First-principles data

Compound, Space group, Case, Method, Remark, Result, lab value
RbNaHI, P4mm, "+2% uniaxial strain along [001], other dimensions held", DFT (PBE), -, static dielectric constant 8.4, -
cubic Mo₂Co, "Fm3̄m, no. 225", at 3 GPa, DFT-LDA, -, volume 14.7 Å³/atom, -
orthorhombic Sr₂RuO₂S₂, "Imm2, no. 44", +0.5% strain applied along the [001] axis, DFT (PBE), -, "density of states within about 0.2 eV of the Fermi level 0.445 states/eV per atom; energy relative to the unstrained cell 0.166 meV/atom; uniaxial stress, positive in tension 0.613 GPa", -
orthorhombic InGaAsBi, "Pmm2, no. 25", -, DFT (PBEsol), doubtful, density of states within about 0.2 eV of the Fermi level 0.101 states/eV per atom, -
Zr3Ti4N7, R3m, -1.5% uniaxial strain along [0001], DFT (PBE), -, mean transverse strain 0.433 %, -
rhombohedral Zn₂SSe, "R3̄m, no. 166", -, DFT (PBE), -, volume 18.0 Å³/atom, -
ZnSnO3, C2/m, -, MACE-MPA-0 (machine-learned potential), -, formation energy -1.69 eV/atom, -
cubic NbRu₂Pt, "Fm3̄m, no. 225", -, DFT (PBEsol), -, lowest optical phonon at the zone centre (negative if imaginary) 115.9 cm⁻¹, -
α-Fe2O3, R-3c, spins ferromagnetic, DFT (PBEsol), doubtful, volume 8.5 Å³/atom, Fe2O3 (R-3c): volume = 10.09 Å³/atom (diffraction)
orthorhombic CrMoN₂, "Pmm2, no. 25", -, DFT (PBEsol), -, lattice constant a 2.705 Å; lattice constant b 2.765 Å; lattice constant c 4.759 Å; density 8.208 g/cm³; mean distance to the nearest neighbour 2.074 Å; shortest distance from N to its first shell of neighbours 2.061 Å, -
IrRuCl6, -, sheet, LDA (VWN), -, magnetic moment 0.12 μB/atom, -
monoclinic Zr₂TiSSe₅, "Cm, no. 8", at 2 GPa, r2SCAN+D3(BJ), -, longest distance from Se to its first shell of neighbours 2.678 Å; change in volume -5.042 %, -
orthorhombic Ba₂LuNi₃O₇, "Pmmm, no. 47", -, r2SCAN meta-GGA, -, largest spin moment on one atom 1.500 μB, -
tetragonal CdSn₃O₄, "P4mm, no. 99", -, PBE+D3(BJ), -, lattice constant a 3.916 Å; lattice constant c 9.201 Å; density 6.267 g/cm³; mean distance to the nearest neighbour 2.230 Å, -
trigonal Sn₂S₃Se, "P3m1, no. 156", at the lattice parameters of W₂S₃Se, r2SCAN+rVV10, -, calculated band gap 0.00 eV, -
tetragonal InGaAl₂N₄, "I4̄, no. 82", -, DFT-LDA, -, lattice constant a 4.524 Å; lattice constant c 8.980 Å; density 5.323 g/cm³; mean distance to the nearest neighbour 1.918 Å; shortest distance from In to its first shell of neighbours 2.113 Å; longest distance from In to its first shell of neighbours 2.113 Å, -
YGa3, Pm-3m, -, PBEsol+SOC, doubtful, mean Fermi velocity 7.562 10⁵ m/s, -
monoclinic SrFeGe₂O₆, "C2/c, no. 15", -, PBE+U, -, largest spin moment on one atom 3.760 μB, -
orthorhombic Si₃ZrO₈, "Cmmm, no. 65", -, SevenNet-l3i5 (machine-learned potential), -, volume 9.7 Å³/atom, -
monoclinic Ag₃In₃Bi₂, "Pm, no. 6", -, r2SCAN meta-GGA, -, volume 24.8 Å³/atom, -
IrAgCd4Al2, R3m, -, DFT (PBEsol), -, calculated band gap 0.00 eV, -
WMoS₄, -, "two-dimensional structure, uniaxial strain of +6% in the sheet plane, transverse to the shortest primitive vector, no Poisson relaxation", PET-OMat-S (machine-learned potential), without LO-TO splitting, highest zone-center phonon 432 cm-1, -
GaSiTaO6, P42nm, at 7.5 GPa, TPSS, -, electron effective mass 0.87 m_e, -
Na2SiBrI5, I4mm, -, MACE-MPA-0 (machine-learned potential), -, formation energy -0.80 eV/atom, -